Compound; Symmetry; System; measured; Method; Remark; Result
Ag2Au2Mg4SrBa; Amm2, #38; -; -; r2SCAN+SOC; -; "density of states within about 0.4 eV of the Fermi level 0.500 states/eV per atom; energy of mixing from BaMg2AuAg and SrMg2AuAg in the I4mm structure 4.054 meV/atom"
AlY3; Pm-3m, #221; -; -; OFR2; -; energy of formation -0.19 eV/atom
ZnHgS2; Pna2_1, #33; -; -; PET-MAD-S 1.6 (machine-learned potential); -; lowest optical phonon at the zone centre (negative if imaginary) 27.03 cm⁻¹
CdIn4P4Se; R3m; +3.6% shear strain between [1-100] and [11-20]; -; vdW-DF; -; "energy relative to the unstrained cell 3.175 meV/atom; shear stress 0.994 GPa"
PbGe3; I-42d, #122; -; -; PET-OMAD-S (machine-learned potential); -; lowest optical phonon at the zone centre (negative if imaginary) 36.29 cm⁻¹
VZr5C6; P-3m1, #164; -; -; PBEsol; without LO-TO splitting; top optical phonon 678 cm-1
LiTlGeF6; P312; -; -; PBEsol; -; elastic Debye temperature 217.1 K
P2S3; P-1; -; -; r2SCAN+D3(BJ); -; static permittivity 7.1
SiGe; Imm2, #44; at 1.5 GPa; Si0.5Ge0.5 (alloy, amorphous): optical gap 1.43 eV (film, hydrogenated a-Si,Ge:H, about 50 at.% Ge, magnetron sputtered, Tauc plot); SCAN; -; calculated band gap 0.22 eV
hexagonal cadmium sulfide; -; shear strain of +1.5% between the [0001] and [1-100] directions; -; WC; -; "energy relative to the unstrained cell 0.263 meV/atom; shear stress 0.224 GPa"
PtPdF6; R-3, #148; ε_[0001] = -0.5%, uniaxial; unstrained PtPdF6 (R-3): volume 13.11 Å³/atom (diffraction); MACE-MPA-0 (machine-learned potential); -; volume 14.7 Å³/atom
Ti3La4O12; R-3, #148; ε_biax = +2.25% in the (0001) plane; unstrained Ti3La4O12 (R-3): volume 12.33 Å³/atom (diffraction); PET-OMAD-S (machine-learned potential); doubtful: the cells may differ in a second way, such as a distortion that only some of them made, so their differences needn't come from the stated change; volume 12.7 Å³/atom